| crystal | space group | functional | result | experimental value |
|---|---|---|---|---|
| orthorhombic TaMg2Li3O6 | Fddd | r2SCANh | calculated band gap 5.86 eV | - |
| EuGaBS4 | P2 | r2SCAN meta-GGA | calculated least direct gap 0.51 eV | - |
| orthorhombic Ta5B3N | Cmcm | r2SCAN meta-GGA | density 14.77 g/cm³; energy above competing phases 73 meV/atom; cohesive energy 7.88 eV/atom; states at Fermi level 0.20 per eV per atom | - |
| orthorhombic FeTlO3 | Pnma | r2SCAN meta-GGA | volume 11.4 Å³/atom | volume = 11.28 Å³/atom (diffraction) |